DFT-PBEsol gives Ti replacing Hf in MgHfB4 (No. 47) (12.5% Ti-doped) a density of states within about 0.4 eV of the Fermi energy of 0.219 states/eV per atom.

WC gives Na replacing Mg (next to 12 Mg) in Mg7V (No. 225) (14.3% Na-doped) (remark: not the ground state) a density of states within about 0.4 eV of the Fermi energy of 0.608 states/eV per atom, a spin polarization ratio near the Fermi energy of -2.17 %, a total magnetic moment per cell of 2.818 Bohr magnetons and a highest spin moment of any atom of 2.674 Bohr magnetons.

DFT-PBE predicts that Ba2ZrNbO6 (No. 123) has a density of states within about 0.4 eV of the Fermi energy of 0.210 states/eV per atom.

DFT-PBEsol predicts that the neutral Sr vacancy in Ba3Sr (No. 225) (simulation box of 32 atoms) has a density of states within about 0.4 eV of the Fermi energy of 1.532 states/eV per atom.

DFT-r2SCAN gives Ga4AlBi5 (No. 8) a density of states within about 0.4 eV of the Fermi energy of 0.062 states/eV per atom.

LDA (VWN) gives VTaC2 (No. 174) a density of states within about 0.4 eV of the Fermi energy of 0.549 states/eV per atom.

DFT-PBE gives Co replacing Pd (9-fold site) in YPdAl (No. 157) (1 out of 9) a density of states within about 0.4 eV of the Fermi energy of 0.684 states/eV per atom.

DFT-r2SCAN gives As replacing Si in CaF2-type CoSi2 (1 out of 16) a density of states within about 0.4 eV of the Fermi energy of 0.290 states/eV per atom.

PBE+D3(BJ) gives Re2S3Se (No. 156) a density of states within about 0.4 eV of the Fermi energy of 0.733 states/eV per atom.

DFT-PBEsol gives a neutral W-on-Ge antisite in WGe2 (No. 139) (simulation box of 27 atoms) a density of states within about 0.4 eV of the Fermi energy of 0.344 states/eV per atom.

DFT-PBEsol predicts that a neutral Ti-on-Nb antisite in HfTi2NbN4 (No. 2) (simulation box of 32 atoms) has a density of states within about 0.4 eV of the Fermi energy of 0.398 states/eV per atom.

DFT-PBE predicts that InAlSb2 (No. 25) has a density of states within about 0.4 eV of the Fermi energy of 0.396 states/eV per atom.

DFT-r2SCAN gives Ge replacing Al (12-fold site) in La3Al11 (No. 12) (1 out of 22) a density of states within about 0.4 eV of the Fermi energy of 0.371 states/eV per atom.

DFT-PBE predicts that Ge replacing Al (next to 2 Al, 4 Cu and 4 Ru) in RuCuAl3 (No. 107) (1 out of 15) (remark: doubtful) has a density of states within about 0.4 eV of the Fermi energy of 0.343 states/eV per atom.

vdW-DF2 predicts that Hf5ZrN6 (P2/m) has a density of states within about 0.4 eV of the Fermi energy of 0.294 states/eV per atom.

rVV10 predicts that rock-salt ZrC (No. 225) has a density of states within about 0.4 eV of the Fermi energy of 0.163 states/eV per atom.

WC predicts that Ga replacing Si in ZrCuSiAs (No. 129) (25% Ga-doped) has a density of states within about 0.4 eV of the Fermi energy of 0.215 states/eV per atom.

DFT-PBE gives Ta substituting for Hf in Hf2Zr3Al (R32) (1 in 8) a density of states within about 0.4 eV of the Fermi energy of 0.897 states/eV per atom.

DFT-PBEsol predicts that O replacing N in δ-TiN (1 out of 16) has a density of states within about 0.4 eV of the Fermi energy of 0.391 states/eV per atom.

PBE+D3(BJ) predicts that NbSeTe (No. 8) has a density of states within about 0.4 eV of the Fermi energy of 0.421 states/eV per atom.

DFT-PBE gives a neutral Pt vacancy (site 2 of 3) in Pt3PdSi2 (C222) (24-atom cell) a density of states within about 0.4 eV of the Fermi energy of 0.347 states/eV per atom.

RPBE+D3 predicts that the neutral Si self-interstitial in Si4GeC3 (No. 215) (simulation box of 32 atoms) has a density of states within about 0.4 eV of the Fermi energy of 0.076 states/eV per atom.

DFT-PBE gives a neutral Bi-on-Na antisite in NaBiH6 (No. 148) (32-atom supercell at -1.5% (0001) epitaxial strain) a density of states within about 0.4 eV of the Fermi energy of 0.115 states/eV per atom.

DFT-r2SCAN gives WIrO4 (No. 14) a density of states within about 0.4 eV of the Fermi energy of 0.382 states/eV per atom.

AM05 predicts that HfZrTa2S8 (No. 10) has a density of states within about 0.4 eV of the Fermi energy of 0.350 states/eV per atom.

DFT-r2SCAN gives Si substituting for As in As (Cmce) (1 in 24) a density of states within about 0.4 eV of the Fermi energy of 0.142 states/eV per atom.

DFT-PBE predicts that Ti substituting for Nb (next to 6 P) in TaNbAsP (Pmm2) (12.5% Ti) has a density of states within about 0.4 eV of the Fermi energy of 0.267 states/eV per atom.

DFT-PBEsol gives yavapaiite-type BaMoP2O8 a density of states within about 0.4 eV of the Fermi energy of 0.244 states/eV per atom, a spin polarization ratio near the Fermi energy of 99.19 % and a highest spin moment of any atom of 1.665 Bohr magnetons. When it is measured, the ordered moment is 1.42 μB (for Mo, with a calculated covalent form factor, at 1.5 K, by neutron diffraction, on a powder).

DFT-r2SCAN predicts that Ta3CN2 (Amm2) has a density of states within about 0.4 eV of the Fermi energy of 0.225 states/eV per atom.

r2SCAN+D3(BJ) gives Au5Cd8 (I-43m) (remark: doubtful) a density of states within about 0.4 eV of the Fermi energy of 0.201 states/eV per atom.

r2SCAN+rVV10 gives Br replacing Te (site 4 of 5) in Ge2BiGaTe5 (No. 156) (5% Br-doped) a density of states within about 0.4 eV of the Fermi energy of 0.321 states/eV per atom.

PBE+D3(BJ) predicts that a neutral Se vacancy (next to 3 Sn) in SnPtSe4 (P-3m1) (24-atom cell) (remark: doubtful: it relaxed to a cell whose proportions differ from the given one's by over 8%) has a density of states within about 0.4 eV of the Fermi energy of 0.257 states/eV per atom.